Calculated properties

crystal; space group; case; method; remark; result; experiment
short-circuited Mo(110)/Hf0.5Zr0.5O2(001)/Mo(110) capacitor with a polar Pca2_1 film; -; 8 cation planes thick, ordered alloy, bcc Mo strained to fit the film, abrupt single-domain model, polarization counted from cubic fluorite, polarized from bottom to top, with one O vacancy between cation planes 6 and 7 from the bottom, on a site that is threefold in the bulk, one per 79 Å², neutral cell; LDA on r²SCAN+rVV10 geometries; not checked against measurements; formation energy of a vacancy with respect to O2 at 0 K, without correction 6.82 eV; -
2H-phase MoS2 (P63/mmc) with 2.08% P-for-S substitution (dopant concentration 7.7×10²⁰ cm⁻³); -; layered bulk, periodic dopants (q = 0), undoped r2SCAN+rVV10 cell, w/o SOC; LAK on r²SCAN+rVV10 geometries; the same calculation in HSE06 missed its lab check; theoretical change in the gap between the host-like VBM and CBM on doping -0.076 eV; -
P21/c-phase ZrO2 with 6.25% of cation sites Gd, 3.12% of cation sites Ti and 1.56% of O sites vacant to compensate charge; -; zero pressure, one Zr29Gd2TiO63 SQS; PBEsol; not checked against measurements; "shortest lattice parameter of the pseudocubic cell 5.158 angstrom; intermediate pseudocubic lattice constant 5.217 angstrom; pseudocubic long-axis length 5.304 angstrom"; -
aqueous cleavage of the Si-O bond of Si(OH)-O at a corner of the prism Si6O9, on the edge between its two triangles, whose other corners bear H (a cluster model of SiO2) by F⁻; -; 3 additional explicit H₂O, etchant at 1 mol L⁻¹, associative reaction path; ωB97M-V/C-PCM//B3LYP-D4; this method missed its lab check; "effective activation Gibbs energy at 25 °C (maximum rise above the lowest preceding minimum, reactants included) 52.6 kJ mol⁻¹; log10 of the Eyring rate constant per bond (s⁻¹) at 25 °C and 1 M etchant 3.6"; -
a-InGaZnO4 (cooling rate 3 K/ps); -; "O atom (neighbours Ga at 1.77 Å (which has 4 O), Zn at 1.94 Å (4 O), In at 2.15 Å (5 O); 1.8 Å from the defect) at an O vacancy (charge +2; the missing O was bonded to 1 In, 1 Ga and 1 Zn; nearest metals Ga at 2.2 Å, In at 2.3 Å, Zn at 2.3 Å, Zn at 2.7 Å and Zn at 3.2 Å)"; r2SCAN; "such values missed their lab check; a learned potential made the glass"; "electric quadrupole coupling constant C_Q of the O-17 nucleus 4.15 MHz; η (EFG) 0.76"; -
isolated neutral P–Xe atom pair; -; lowest state found, E(AB) − E(A) − E(B); scalar-relativistic Hartree-Fock; not checked against measurements; "potential energy of interaction with the atoms 0.25 Å apart 8511.4 eV; potential energy of interaction with the atoms 0.3 Å apart 5686.1 eV; potential energy of interaction with the atoms 0.35 Å apart 3890.5 eV; potential energy of interaction with the atoms 0.4 Å apart 2735.2 eV; potential energy of interaction with the atoms 0.45 Å apart 1990.8 eV; potential energy of interaction with the atoms 0.5 Å apart 1496.2 eV"; -
isolated neutral Tc–W atom pair; -; lowest-energy state found, ratio of the interatomic potential to the unscreened nuclear repulsion; scalar-relativistic r²SCAN; not checked against measurements; "V(r)/[Z₁Z₂e²/(4πε₀r)] at a separation of 0.8 Å 0.0109; V(r)/[Z₁Z₂e²/(4πε₀r)] at a separation of 0.9 Å 0.00720; V(r)/[Z₁Z₂e²/(4πε₀r)] at a separation of 1 Å 0.00471"; -
methyl-terminated OSG (SiCOH) with Me/Si = 1.0 (Si22C22O33H66 cell); -; one HF molecule, bottleneck of one cell, d(center–nearest atom) = 1.89 Å in the unperturbed host, guest–host d_min = 2.02 Å for H···H; r²SCAN+rVV10; "not checked against measurements; the glass is a bond-switching model; a lower path may be missing; the top is approximate, as no saddle converged"; "activation energy of permeability (peak of the lowest-barrier path across the glass, gas-phase reference) -0.19 eV; diffusion barrier (highest point on the lowest-barrier path through the glass, relative to the lowest-energy site) 0.38 eV; zero-point contribution to the permeation barrier 0.03 eV"; -
a-In-Zn-O (cation ratio In:Zn = 2:1); -; O atom (bonded to 4 In at 2.10 to 2.20 Å), defect-free, melt-quenched sample 1; LAK on r²SCAN geometries; "such values missed their lab check; a learned potential made the glass"; electric quadrupole coupling constant C_Q of the O-17 nucleus -2.15 MHz; -
isolated neutral Co–Nb atom pair; -; energies in the center-of-mass system, collision at zero impact parameter, lowest state found; scalar-relativistic Hartree-Fock; not checked against measurements; "internuclear separation at closest approach for E = 3 eV 1.970 angstrom; internuclear separation at closest approach for E = 10 eV 1.599 angstrom; internuclear separation at closest approach for E = 30 eV 1.270 angstrom; internuclear separation at closest approach for E = 100 eV 1.009 angstrom; internuclear separation at closest approach for E = 300 eV 0.798 angstrom; internuclear separation at closest approach for E = 1000 eV 0.599 angstrom"; -
aqueous [Fe(C2H6O7P2)(H2O)4]; -; "octahedral, quintet, ligand bound by 2 phosphoryl O, protonated at alcohol O and phosphoryl O ×2; ligand, in any protonation state: 1-hydroxyethane-1,1-diphosphonate"; B3LYP-D4/C-PCM with 12 explicit outer waters; -; "d_av(Fe–O_phosphoryl) 2.132 angstrom; average Fe–OH₂ bond length 2.196 angstrom; number of H-bonds donated by the solute to the outer waters 5; number of H-bonds accepted by the solute from the outer waters 6"; -
near-interface Si dangling bond with three N back-bonds at Si3N4 on both polar faces of Al0.25Ga0.75N; -; 1.0 Å into the amorphous Si3N4 from interface 2, the N face, (000-1), of Al0.25Ga0.75N against Si3N4, total charge 0, reaction: Si• + H2 → Si-H + H; r2SCAN; "one path at one site in one model; not checked against measurements"; "initial-state energy, E_IS, with the lone neutral dangling bond and H2 in the gas phase as the energy zero 0.12 eV; energy of the transition state with respect to the neutral dangling bond plus free H2 0.69 eV; asymptotic reaction energy (separated reactants to separated products) 0.71 eV"; -
indium (In); I4/mmm, No. 139; (001)-oriented surface, body-centred tetragonal structure, 17.7 Å slab, relaxed in the 1×1 cell, cut between atomic planes 2.52 Å apart; r2SCAN; in r2SCAN the structure is unstable, or nearly so, even before it's strained; work function 4.09 eV; In (I4/mmm): work function = 4.12 eV
a-In–Ga–Zn–O with cation ratio In:Ga:Zn = 1:3:6; -; Zn atom (bonded to 5 O at 1.94 to 2.14 Å), defect-free, melt-quenched sample 1; HSE06 on r²SCAN geometries; "such values missed their lab check; a learned potential made the glass"; ⁶⁷Zn quadrupolar coupling constant C_Q 7.7 MHz; -
oxygen vacancy in amorphous In–Zn–O (In:Zn = 1:2); -; realization no. 4 of the 156-atom cell; HISS; "a learned potential made the glass; not checked against measurements"; long-range migration barrier from the lowest-energy site, charge state +2 1.13 eV; -
bare (10-10)-oriented AlN substrate; -; etch step PF3(g) → F (on 1 Al) + PF2 (on 1 Al and 1 N) (PF3 breaking its P-F bond), cell area 0.93 nm²; r²SCAN+rVV10; -; "ΔZPE for reactant adsorption 0.02 eV; ZPE(product) − ZPE(separated reactants) 0.05 eV"; -
gaseous Ni(NMe2)2; -; name: bis(dimethylamido)nickel; ωB97M-V//ωB97X-D3(BJ); "a ground state's spin is unsure; spin-contaminated"; energy change on structural relaxation of the cation after vertical ionization -0.07 eV; -
clean tungsten (110) surface; -; "reaction Hf(NMe2)4 → C8H23HfN4* + H* (by C-H scission; Hf(NMe2)4 = tetrakis(dimethylamido)hafnium) at a full inhibitor layer of butyl(dimethylamino)dimethylsilane (bound by SiMe2(nBu)(NMe2) → SiC8H20N* + ½ H2; 2.0 per nm²), less one molecule per cell,, surface cell area 1.48 nm²"; r²SCAN+rVV10; "not checked against measurements; other bonds change too"; adsorbed-product state energy with respect to the isolated reactants -1.65 eV; -
a-Si3N4 with chemisorbed MoO2Br (NH2: 4.3 nm⁻², NH: 4.3 nm⁻², formed via N-H* + MoO2Br2 → N-MoO2Br* + HBr); -; reaction MoO2Br* + H2 → MoHO2* + HBr, surface cell area 1.16 nm²; optB88-vdW//r²SCAN+rVV10; "not checked against measurements; its edge-sharing tetrahedra may be unusually reactive; one patch of a glass that a learned potential made; the adsorbed by-product has given its proton to another atom; the precursor's own reaction is doubtful; the slab has a lower form"; "adsorbed-product state energy with respect to the isolated reactants 0.59 eV; energy cost of desorbing the volatile by-product 0.85 eV"; -
p(2×1)-O/Mo(110) (0.5 ML, threefold hollow); -; C atom (bonded to 3 H and C) of intact adsorbed butanal, coverage = 0.89/nm2; r²SCAN on r²SCAN+rVV10 geometries; -; net Bader charge of the carbon atom in the ground state -0.02 e; -
Zr(NMe2)4 adsorbed on bare Cu(111); -; 0.67 intact molecules per nm²; rev-vdW-DF2; -; shortest bond length between an Zr atom of the adsorbate and an Cu atom of the surface 3.08 angstrom; -
bond scission in CH3NH2* yielding CH3NH* + H* on Si-terminated TiSi(210) (axes chosen so that b < c < a); -; -; rev-vdW-DF2; this method missed its lab check; "E_a from the adsorbed reactant 1.19 eV; E_TS relative to the gas-phase reactant -0.19 eV"; -
Pt2Si; I4/mmm, tetragonal; chlorine dopant on a platinum site; RPBE; not checked against measurements; "relative formation energy of Cl (most stable site = 0) under extreme Pt-rich conditions, at which a native defect forms at no energy cost 0.83 eV; relative formation energy of Cl (most stable site = 0) under extreme Si-rich conditions, at which a native defect forms at no energy cost 0.00 eV; formation energy relative to the most stable Cl site, at the midpoint of the chemical potential range 0.00 eV"; -
one Mo atom on ideal, vacancy-free freestanding monolayer graphene; -; at the transition state for crossing the sheet; r²SCAN+rVV10; -; "atom-to-midplane distance of the sheet 0.49 angstrom; electrons lost by Mo according to Bader charge analysis 1.44 e; d_min(Mo–C) 1.94 angstrom; distortion energy of the sheet 13.12 eV"; -
the gas-phase dissociation Ta(NtBu)(NH2)3⁺ → Ta(NH2)3⁺ + NtBu; -; -; ωB97M-V//ωB97X-D3(BJ); not checked against measurements; energy of dissociation at 0 K 4.01 eV; -
atomic H adsorbed on Ni/Si-terminated NiSi(111) precovered with 1.9 (Cp) per nm²; -; supercell area of 1.54 nm²; rev-vdW-DF2; "this method missed its lab check on clean surfaces; the clean surface's cell may differ in width"; weakening of adsorption relative to the clean surface (positive if weaker) 0.02 eV; -
a-In-Ga-O (cation ratio In:Ga = 1:1); -; "O atom (bonded to 1 In and 3 Ga; 3.28 Å from the defect) at an O vacancy (charge +2; the missing O was bonded to 3 In and 1 Ga; nearest metals Ga at 2.0 Å, In at 2.3 Å, In at 2.5 Å, In at 2.7 Å and In at 3.3 Å)"; LAK on r²SCAN geometries; "such values missed their lab check; a learned potential made the glass"; electric quadrupole coupling constant C_Q of the O-17 nucleus -2.70 MHz; -
ZrCl2(OAc)⁺ formation from gas-phase ZrCl3(OAc) (e⁻ + ZrCl3(OAc) → ZrCl2(OAc)⁺ + Cl + 2e⁻); -; -; r²SCAN-D4//ωB97X-D3(BJ); not checked against measurements; thermochemical threshold E_th(0 K) 11.44 eV; -
CoSi2; Fm-3m; interstitial C, having pushed one Co off its site; r2SCAN; not checked against measurements; "relative formation energy of C (most stable site = 0) under extreme Co-rich conditions, at which a native defect forms at no energy cost 0.40 eV; relative formation energy of C (most stable site = 0) under extreme Si-rich conditions, at which a native defect forms at no energy cost 1.34 eV; formation energy relative to the most stable C site, at the midpoint of the chemical potential range 0.87 eV"; -
Sc-doped polar orthorhombic HfO2 (Pca2₁) with Sc on 6.25% of cation sites and charge-compensating vacancies on 1.56% of O sites; -; single-domain (111) epitaxial film at +3% in-plane biaxial strain, single Hf30Sc2O63 SQS, 1 ∥ long axis, 3 ∥ polarization defined relative to the fluorite phase; PBEsol; "not checked against measurements; functionals disagree widely"; e33 -1.95 C m⁻²; -
gas-phase reaction SiEt4 → SiHEt3 + C2H4; -; -; transition-state theory on r²SCAN-D4//PBE0-D3(BJ); not checked against measurements; "lg(k∞/s⁻¹) at T = 200 °C -24.8; lg(k∞/s⁻¹) at T = 300 °C -18.1; lg(k∞/s⁻¹) at T = 400 °C -13.3"; -
Ca2Pd3Ge; R-3m, No. 166; -; r2SCAN; -; "lattice parameter a 5.6154 angstrom; unit-cell parameter c 12.3122 angstrom"; a = 5.619, c = 12.167 Å (single crystal, single-crystal X-ray diffraction)